Sn3O4 [P4_2/mbc] by r2SCAN+rVV10 => bulk modulus K 69 GPa
MnGeTeO6 [P2_1] by r2SCAN+U+rVV10 => maximum magnetic moment on an individual atom 4.17 Bohr magnetons, volume magnetization μ_0M 0.00 T, energy change from FM to the most stable non-FM ordering -13 meV per magnetic atom
WC-type ReC by DFT (r2SCAN) => bulk modulus K 435 GPa
cubic BaBiO3 [Fm-3m] by DFT (r2SCAN) => total magnetic moment per atom 0.00 μB per atom
Ti3Mn4Al [P4/mmm] by DFT (r2SCAN) => E_f -0.20 eV atom⁻¹
Ca3Ga3As4 [P2_1/m] by DFT (r2SCAN) => calculated band gap E_g 0.79 eV
Ni17Ge4Se4 [P4mm] by r2SCAN+rVV10 (remark: the magnetic order is undecided) => maximum magnetic moment on an individual atom 0.25 Bohr magnetons, volume magnetization μ_0M 0.03 T, spin polarization ratio at the Fermi energy (absolute value) 6 %, energy change from FM to the most stable non-FM ordering 0.0 meV per magnetic atom
CuMoO4 [C2/m] by DFT (r2SCAN) => V/N 12.4 A^3/atom [experimental value: CuMoO4 (P-1): volume 12.68 Å³/atom (diffraction)]
Cs3BI6 [P3], (01-12) slab by DFT (r2SCAN) => γ_surf 0.04 J/m²
AgInO(AsO4) [C2/m] by r2SCAN+rVV10 => total magnetic moment per atom 0.00 μB per atom
Zn3MoO6 [P-42_1m] by DFT (r2SCAN) => E_f -1.79 eV atom⁻¹
FeAsO4 [I41md] by a study of an altermagnet's splitting in HSE06 (with r2SCAN+U's k-mesh correction) (remark: from a coarse k-mesh) => HSE06 mean altermagnetic band splitting 0.161 eV
Sr2SbI [R-3m] by DFT (r2SCAN) => bulk modulus K 24 GPa
Sc2Te2Se [C2/m] by r2SCAN+rVV10 => E_f -1.61 eV atom⁻¹
BiSnCl5 [Pca2_1] by r2SCAN+rVV10 => V/N 26.5 A^3/atom
RhSnSb [Cmce], no spin by r2SCAN+rVV10 => V/N 20.8 A^3/atom
GaSnO2 [P63/mmc] by r2SCAN+rVV10 => E_f -1.40 eV atom⁻¹
SrCu3O3 [Amm2] by DFT (r2SCAN) (remark: the magnetic order is undecided) => maximum magnetic moment on an individual atom 0.32 Bohr magnetons, volume magnetization μ_0M 0.11 T, spin polarization ratio at the Fermi energy (absolute value) 98 %, energy change from FM to the most stable non-FM ordering 1 meV per magnetic atom
Ti3Cr3GaGe2 [P-6] by DFT (r2SCAN) => D_calc 6.29 g cm⁻³, signed distance to the hull of all other phases (positive above) 82 meV per atom, cohesive energy (E_coh) 4.27 eV atom⁻¹, density of states at the Fermi level 0.52 per eV per atom
CoFe4B12N12Se3S2 [C2/m] by DFT (r2SCAN) => V/N 13.2 A^3/atom
NaCaAlIrO6 [P4/n] by DFT (r2SCAN) => maximum magnetic moment on an individual atom 1.00 Bohr magnetons, volume magnetization μ_0M 0.00 T, energy change from FM to the most stable non-FM ordering -132 meV per magnetic atom
K2FeTe2 [Ibam] by DFT (r2SCAN) => E_f -0.85 eV atom⁻¹
ZrSi2S6 [P2/m] by r2SCAN+rVV10 => total magnetic moment per atom 0.00 μB per atom
Y4InN5 [C2/m] by hybrid DFT (HSE06) => calculated band gap E_g 1.78 eV